- InSe (Pnnm): PBE+D3(BJ) calculated band gap 0.32 eV [expt.: InSe (layered bulk crystal, polytype not specified, R3m): band gap 1.35 eV (optical transmission)]
- Zn2CdHg3Te6(010) surface (#8), film thickness 6.7 Å: HSE calculated band gap 2.30 eV
- ordered Hg0.5Zn0.5Se0.5Te0.5(11-20) surface (#156), film thickness 8.6 Å: HSE03 calculated band gap 1.70 eV
- Al2AsP (Pmc21): HSE06@PBE calculated band gap 2.36 eV
- In2S3(0001) surface (#167), film thickness 11.7 Å: GGA-PBE calculated band gap 0.92 eV [expt.: bulk In2S3 (β, I41/amd): band gap 2.0 eV (direct)]
- YCuOTe(11-20) surface (#156), film thickness 8.0 Å: PBE+U calculated band gap 1.84 eV
- BaSnS2 (#14): HSE06@PBE calculated band gap 2.31 eV [expt.: band gap 2.4 eV (monoclinic)]
- double perovskite LiLa2RuO6(010) surface, film thickness 5.8 Å: GGA-PBE (remark: not the ground state) calculated band gap 0.64 eV
- ZrSSe (P3m1): HSE06@PBE calculated band gap 1.51 eV [expt.: ZrSSe (alloy, P-3m1): band gap 1.32 eV (optical absorption)]
- MgCd4HgS6 (#8): PBE0@PBE calculated band gap 2.72 eV
- ScCu2AlO4 (#164): HSEsol calculated band gap 3.49 eV
- LaLuO3(11-20) surface (#156), film thickness 7.5 Å: PBE+D3 calculated band gap 2.78 eV [expt.: LaLuO3 (Pnma): optical gap 5.6 eV (at an unstated temperature, on a single crystal)]
- SrNi2Ge2(100) surface (#139), film thickness 6.2 Å: GGA-PBE calculated band gap 0.00 eV [expt.: bulk SrNi2Ge2 (ThCr2Si2 type, I4/mmm): band gap 0 eV (a metal, no gap)]
- ordered Ge0.2Si0.8C (#160): vdW-DF-cx calculated band gap 1.50 eV
- ordered CsK0.5Rb0.5S3 (#8): HSE06@PBE calculated band gap 2.47 eV
- rock-salt ScN(001) surface (#225), film thickness 15.8 Å: PBE0 calculated band gap 1.65 eV [expt.: bulk ScN (Fm-3m): band gap 0.9 eV]